DFT results

SnPb7Si4 (P1)
functional: r2SCAN
density ρ: 7.611 g cm⁻³
⟨d_NN⟩: 2.600 Å
lattice parameter along the a axis: 7.451 Å
lattice constant b: 7.655 Å
c: 8.310 Å
⟨d_NN⟩ (Pb site, 4-fold coordination): 3.085 Å

In5P4Sb (Imm2)
functional: PET-MAD-S 1.6 (machine-learned potential)
bulk elastic modulus: 59 GPa

FeB (Cmcm), +2.4% (001) biaxial strain
functional: mBEEF
electronic density of states near the Fermi level (within about 0.2 eV): 0.509 states/eV per atom
mean magnitude of the group velocity on the Fermi surface: 3.545 10⁵ m/s
spin polarization ratio near the Fermi energy: -51.79 %
max. atomic spin moment m_s: 2.033 μ_B
total energy per atom referenced to zero strain: 14.10 meV atom⁻¹
⟨σ_∥⟩ (tension positive): 11.47 GPa
measured: unstrained FeB (Pnma): ordered moment 1.1 μB (for Fe, 4 K, magnetisation)

Ra2YMoO6 (Fm-3m)
functional: PBEsol+SOC
electronic density of states near the Fermi level (within about 0.2 eV): 0.351 states/eV per atom

NaLiCdO2 (C2/m), +2.25% (001) biaxial strain
functional: PBEsol
volume per atom: 13.3 A^3/atom

monoclinic ZrO2 (P21/c)
functional: PET-OMAD-S (machine-learned potential)
remark: without LO-TO splitting
top zone-centre optical mode: 725 1/cm
measured: highest zone-centre phonon 757 cm⁻¹ (monoclinic, highest Raman-active mode, Raman spectroscopy)

In3Al2Sb2As3 (R3m)
functional: SevenNet-l3i5 (machine-learned potential)
volume per atom: 29.8 A^3/atom

Cd5SSeTe3 (R3m), -1.6% uniaxial strain parallel to [0001]
functional: Stillinger-Weber (force field)
volume per atom: 30.5 A^3/atom

HfPdCu (I4mm)
functional: r2SCAN
formation energy per atom: -0.55 eV/atom

CaPb2Te3 (Immm)
functional: r2SCAN
remark: without LO-TO splitting
top zone-centre optical mode: 164 1/cm

MoNiSi (Imma), constrained to the MoNiGa lattice
functional: LDA
electronic density of states near the Fermi level (within about 0.2 eV): 0.699 states/eV per atom

Sc2Se (P4/nmm)
functional: LDA
electronic density of states near the Fermi level (within about 0.2 eV): 0.917 states/eV per atom